First-principles data

Crystal, Symmetry, Case, Method, Remark, Result, experiment
K3Cl2Br, "P-6m2, hexagonal", "neutral potassium vacancy (next to 3 Br and 3 Cl), pure-element reservoirs, 24-atom supercell", MACE-MPA-0 (machine-learned potential), -, formation energy 3.96 eV, -
potarite (PdHg), "P4/mmm, tetragonal", "substitutional cadmium impurity at the mercury site, 1/16 substitution", SCAN, doubtful: it includes the strain energy of another functional's geometry, substitution energy -0.57 eV, -
vacancy-ordered double perovskite Cs2PtBr6, -, "(110) surface plane, 3.9 Å thick film", DFT-PBE, -, calculated band gap 1.80 eV, bulk Cs2PtBr6 (Fm-3m): optical gap = 1.88 eV (powder)
ordered W0.5Mo0.5Si2, "C2/m, monoclinic", "(100) surface plane, 3.9 Å thick film", revPBE, doubtful: it includes the strain energy of another functional's geometry, surface energy 2.37 J/m2, -